{"formula": "wolframite-type NbO4Sc", "sg": "P2/c, No. 13", "case": "niobium-site vanadium, on 1 of 8 sublattice sites", "experimental value": "undoped NbO4Sc (monoclinic wolframite-type, P2/c): band gap 4.8 eV (powder, UV-vis diffuse reflectance)", "xc": "HISS", "computed largest eigenvalue gap in the neighborhood of the Fermi level [eV]": 4.836, "computed energy of the lowest unoccupied state relative to the highest occupied state [eV]": 4.836}
{"formula": "AlNbO6Sr2", "sg": "Fm-3m, No. 225", "case": "Ru_Nb, on 1 of 4 sublattice sites", "xc": "HSE", "remark": "doubtful", "computed largest eigenvalue gap in the neighborhood of the Fermi level [eV]": 2.685}